MACE-MPA-0 (machine-learned potential) gives PbSO3 [P21/m] a cell volume per atom of 15.8 Å³ per atom. As measured, it has a volume of 14.77 Å³/atom (diffraction).
PET-MAD-S 1.6 (machine-learned potential) predicts that Cr2GaC MAX phase [P63/mmc] has a cell volume per atom of 10.9 Å³ per atom.
DFT (PBE) predicts that ordered Cd₀.₂₅Mg₀.₂₅Zn₀.₅Se [P4̄2m] has a cell volume per atom of 25.9 Å³ per atom.
r²SCAN+D3(BJ)-ATM predicts that MoNbSe₄ [Pmma] has a cell volume per atom of 21.5 Å³ per atom.
DFT (PBEsol) gives KNi₂Se₂ [I4/mmm] a cell volume per atom of 19.2 Å³ per atom. In experiments on it, the volume is 20.49 Å³/atom (300 K, diffraction).
DFT (PBE) predicts that BaBrCuO₂Sr [R3m] has a cell volume per atom of 25.4 Å³ per atom.
DFT (PBE) predicts that ordered Ga₀.₂₅Al₀.₇₅N [P3m1] has a cell volume per atom of 10.9 Å³ per atom.
PET-MAD-S 1.6 (machine-learned potential) predicts that Zr2CN [R-3m] has a cell volume per atom of 12.6 Å³ per atom.
r2SCAN meta-GGA gives ThY₃ [Pm3̄m] a cell volume per atom of 32.7 Å³ per atom.
rev-vdW-DF2 gives Ge₂S₂Sc₂Se₃ [P3̄m1] a cell volume per atom of 22.2 Å³ per atom.
MACE-MPA-0 (machine-learned potential) gives L12 PtNi3 [Pm-3m] a cell volume per atom of 12.2 Å³ per atom.
SevenNet-l3i5 (machine-learned potential) predicts that ordered Rb₀.₅K₀.₅HInBP₂O₉ [P1] has a cell volume per atom of 12.8 Å³ per atom.